{"formula": "Ba2ScTaO6", "sg": "Amm2", "case": "P substituting for O (next to 2 Ta), 1 in 18", "xc": "WC", "calculated largest Eg near the Fermi energy [eV]": 1.040, "calculated occupied-unoccupied gap [eV]": 0.000, "expt.": "undoped Ba2ScTaO6 (Fm-3m): band gap 4.66 eV (powder, diffuse reflectance)"}